First-principles data

When Ca2Zn5O7 [R3m] is calculated with HISS, the calculated smallest direct gap is 3.232 eV.

We ran GGA-PBEsol on RuAsSe [No. 14] and found that its lowest optical phonon at the zone centre (negative if imaginary) is 115.0 cm⁻¹.

When Sr2AlO4 [I4/mmm] is calculated with HSE (remark: without LO-TO splitting), the highest zone-center phonon frequency is 601 cm-1.

When ScRhZnCd3 [R3m] is calculated with HSE, the formation energy is -0.2 eV/atom.

When CaCdSe2 [No. 166] is calculated with SevenNet-l3i5 (machine-learned potential), the elastic constant C44 is 19.87 GPa, the Poisson's ratio (Hill average) is 0.336, the longitudinal speed of sound in a polycrystal is 4.107 km/s, the transverse speed of sound in a polycrystal is 2.043 km/s and the elastic Debye temperature is 233.2 K.

When LiCa2BiO [P4/mmm] is calculated with GGA-PBEsol, the lowest optical phonon at the zone centre (negative if imaginary) is 106.1 cm⁻¹.

When ZrRuZnIn [No. 216] is calculated with MS2, the calculated band gap is 0.0 eV.

We ran PBEsol+DMFT on Ge2NiF6 [No. 147] and found that its largest lasting moment of a d shell in the paramagnet is 1.938 μB and its largest instantaneous moment of a d shell is 1.954 μB.

When Ga2S2Te [Cc] is calculated with r²SCAN, the mean distance from Ga to its 4 nearest neighbours is 2.421 Å.

We ran HSE on Mo2CuAl [No. 139] (fixed V2CuAl cell) and found that its calculated band gap is 0.0 eV.

We ran GGA-PBEsol on Ni2Al [No. 36] (at p = 2.5 GPa) and found that its volume is 11 Å³/atom.

We ran HSE12s on chalcopyrite zinc tin diarsenide ((001)-plane biaxial strain: +0.5%) and found that its volume is 25 Å³/atom. Experiment gives unstrained ZnSnAs2 (I-42d) a volume of 25.04 Å³/atom (diffraction).

When CaLaPdZn [No. 216] is calculated with r²SCAN, the electron-phonon coupling constant λ is 0.556 and the electrons' mean free path at 300 K is 4.384 nm.

We ran GGA-PBEsol on Ga3AlAs2P2 [No. 35] and found that its formation energy is -0.4 eV/atom.

We ran r²SCAN on AsPO4 [No. 63] and found that its formation energy is -1.8 eV/atom.

When ordered Al0.5Ga1.5O3 [No. 8] is calculated with r²SCAN, the density is 5.341 g/cm³, the mean distance to the nearest neighbour is 1.833 Å, the lattice constant a is 12.20 Å, the lattice constant b is 3.019 Å, the lattice constant c is 5.768 Å and the β of the conventional cell is 103.6 °.

We ran r²SCAN+D3(BJ) on Sb2S2Se [R-3m] and found that its lowest optical phonon at the zone centre (negative if imaginary) is 54.07 cm⁻¹.

We ran r²SCAN on Ag2InGaTe4 [No. 121] and found that its formation energy is -0.3 eV/atom.

When Cd2Zn3S3Te2 [No. 8] is calculated with PET-OMat-S (machine-learned potential), the shear modulus (Hill average) is 22.00 GPa, the Young's modulus (Hill average) is 57.57 GPa, the Poisson's ratio (Hill average) is 0.309, the longitudinal speed of sound in a polycrystal is 4.005 km/s, the transverse speed of sound in a polycrystal is 2.107 km/s and the elastic Debye temperature is 237.1 K.

When 2H-ScCuO2 is calculated with optB88-vdW, the formation energy is -2.7 eV/atom.

When TaPd2 [No. 71] ((100)-plane biaxial strain: -1.5%) is calculated with GGA-PBEsol, the density of states within about 0.2 eV of the Fermi level is 0.574 states/eV per atom, the mean Fermi velocity is 5.073 10⁵ m/s, the energy relative to the unstrained cell is 7.282 meV/atom and the mean in-plane stress, positive in tension is -4.940 GPa.

When stannous telluride (SnTe) [No. 194] is calculated with GGA-PBEsol, the volume is 39 Å³/atom. In experiments on SnTe (Fm-3m), the volume is 31.55 Å³/atom (diffraction).

When K2PdO2 [No. 36] is calculated with r²SCAN, the lowest optical phonon at the zone centre (negative if imaginary) is 24.44 cm⁻¹.

When Ir3Pd3Ge2Si [No. 174] is calculated with GGA-PBEsol, the elastic constant C33 is 252.1 GPa, the elastic constant C44 is 74.68 GPa, the Poisson's ratio (Hill average) is 0.391, the longitudinal speed of sound in a polycrystal is 4.614 km/s, the transverse speed of sound in a polycrystal is 1.955 km/s and the elastic Debye temperature is 269.3 K.